| compound | symmetry | case | functional | remark | cell volume per atom [Å^3/atom] | expt. |
|---|---|---|---|---|---|---|
| Ta4AlSi | I422, tetragonal | - | HSE06 | - | 16.5 | - |
| MgCdSTe | P3m1, trigonal | - | r2SCAN | - | 29.1 | - |
| AlAsSiS | P3m1, trigonal | - | HSE06+D3(BJ) | - | 21.4 | - |
| Pd4Ag | R-3m | - | EAM (force field) | - | 15.1 | - |
| alpha-SnS | - | (010) plane strained biaxially by -1.2% | PBEsol | doubtful: it relaxed to a cell whose proportions differ from the given one's by over 8% | 23.1 | unstrained SnS (Pnma): volume = 24.54 Å³/atom (diffraction) |
| MgGa2HfO6 | R3, rhombohedral | uniaxially strained by -2.4% along [11-20] | PBEsol | - | 10.4 | - |
| LiNbO3-type ZnGeO3 | - | - | rigid-ion Morse (force field) | - | 9.4 | - |
| TiFeCoSi | F-43m, cubic | (001) plane strained biaxially by +1.5% | r2SCAN | - | 11.6 | - |
| LaTaN2O | Fmm2, orthorhombic | - | MACE-MPA-0 (machine-learned potential) | - | 13.4 | - |
| MgHg3RhNi | C2/m, monoclinic | - | HSE06 | - | 20.1 | - |
| Rb4K2Au4BrCl | Imm2, orthorhombic | - | mBEEF | - | 35.1 | - |
| In4GaP4Sb | Imm2 | at 3 GPa | HSE06 | - | 25.2 | - |
| MgAl2TiO6 | R3, rhombohedral | uniaxially strained by -3.6% along [0001] | rigid-ion Morse (force field) | - | 9.2 | - |
| BaMgCu2P2 | P-3m1, trigonal | - | PBEsol | - | 18.2 | - |
| Be3PbS3Se | P3m1 | - | r2SCAN+SOC | - | 18.9 | - |
| Zr2N2O | I4/mmm, tetragonal | - | vdW-DF3-opt1 | - | 17.7 | - |
| Y4HfZrN6 | C2/m, monoclinic | - | HSE06 | - | 13.4 | - |
| HfTi4Mn | C2/m, monoclinic | (001) plane strained biaxially by -2.4% | PBEsol | - | 15.6 | - |
| Lu2Ga2P2SbAs | P2, monoclinic | - | HSE06 | - | 23.4 | - |
| Li2InAlSe2S2 | C2 | - | PET-MAD-S 1.6 (machine-learned potential) | - | 22.7 | - |
| YIn2GaN4 | P3m1, trigonal | - | PBEsol | - | 15.0 | - |
| HgPbS2 | P-4m2, tetragonal | at 1 GPa | PET-OMAD-S (machine-learned potential) | - | 29.1 | - |
| Ir4P4Te3S | R3, rhombohedral | - | r2SCAN0 | - | 17.4 | - |
| K2SrSiO4 | I-42m, tetragonal | - | r2SCAN | - | 16.8 | - |